DFT results

- Pa3̄ PdSb₂(110) on top of Pnnm In₄Te₃(010): r²SCAN+rVV10 with HSE06 band edges (remark: this method failed a lab check: a barrier's change between two metals on one substrate) n-type Schottky barrier height 0.589 eV, p-type Schottky barrier height -0.122 eV
- hexagonal tantalum disilicide: r2SCAN V/N 14.4 Å³/atom [measured: volume 14.47 Å³/atom (diffraction)]